First-principles data

crystal & symmetry & case & expt. & theory & remark & result \\
\hline
HfCoNiSi2 & I-4m2 & - & - & GGA-PBE & - & volume per atom 13.5 Å³/atom \\
Ca$_{2}$CdGe & Fmmm, No. 69 & Hf dopant on a Ca site (14-fold site), 6.25% Hf substitution & - & AM05 & - & DOS within ~0.4 eV of E$_{F}$ 0.455 states/eV per atom \\
ordered Sn$_{0.5}$Si$_{0.5}$O$_{2}$(100) slab & P-42$_{1}$m, No. 113 & slab thickness = 9.1 Å & - & HSE06+D3(BJ)-ATM & - & calculated bandgap energy 3.61 eV \\
NaLiCl2 & P4/mmm & (110) surface, 10.7 Å film & - & r²SCAN & - & calculated lowest direct band-gap energy E$_{dir}$ 6.231 eV \\
InCu$_{7}$O$_{4}$ & C2/m, No. 12 & neutral vacant Cu site (site 2 of 4), vs. pure elements, 24 atoms/cell & - & r²SCAN & - & formation enthalpy 0.52 eV \\
HfOs & R-3m, No. 166 & neutral Hf-on-Os antisite, (111)-oriented, in-plane biaxial strain of +2%, supercell size 32 atoms & - & GGA-PBE & - & average outward displacement of the defect's nearest neighbors 0.067 angstrom; largest host-atom relaxation distance 0.071 angstrom \\
GaAlO$_{3}$ & Cm, No. 8 & - & GaAlO3 (alloy, R-3c): band gap 6.45 eV (film, XPS energy-loss onset) & HSE06@PBE & - & calculated max. energy gap near E$_{F}$ 4.973 eV; calculated energy separation between the highest filled and lowest empty states 4.973 eV \\
CsAsSe$_{2}$ & P2$_{1}$/c, No. 14 & neutral vacant As site (site 1 of 2), 32 atoms/cell & - & GGA-PBEsol & doubtful & net spin magnetic moment per cell 0.334 μB; largest local magnetic moment (spin contribution) 0.085 μB \\
GaAlNP & Pmm2, No. 25 & O dopant on a P site, 12.5% O substitution & - & GGA-PBEsol & - & DOS within ~0.4 eV of E$_{F}$ 0.083 states/eV per atom \\
B1 ZnO(001) slab & - & slab thickness = 6.4 Å & ZnO (wurtzite, P63mc): electron affinity 4.35 eV & rSCAN & - & electron affinity (EA) 4.02 eV \\
HfTi2Ta2NbN6 & Pmm2 & - & - & r²SCAN & - & E$_{f}$ -1.50 eV atom⁻¹ \\
YB$_{2}$C$_{2}$ & C2/m, No. 12 & neutral vacant Y site, 30 atoms/cell & - & r²SCAN & - & average outward displacement of the defect's nearest neighbors 0.018 angstrom; largest host-atom relaxation distance 0.088 angstrom \\
Mo2S3Se & C2/m & - & Mo2S3Se (alloy, P63/mmc): optical gap 1.79 eV (1 layer, photoluminescence) & PBE+D3(BJ) & - & calculated bandgap energy 0.70 eV \\
ordered Ga$_{0.4}$Al$_{0.6}$P$_{0.6}$As$_{0.4}$(010) slab & Cm, No. 8 & slab thickness = 5.9 Å & - & GGA-PBE & doubtful: it includes the strain energy of another functional's geometry & surface energy 0.83 J m-2 \\
LaYO$_{3}$(010) slab & P2$_{1}$/m, No. 11 & slab thickness = 3.8 Å & - & GGA-PBEsol & - & electron affinity (EA) 1.45 eV \\
ordered ZnS$_{0.5}$Se$_{0.25}$Te$_{0.25}$(010) slab & Cm, No. 8 & slab thickness = 8.1 Å & - & DFT-LDA & - & electron affinity (EA) 3.87 eV \\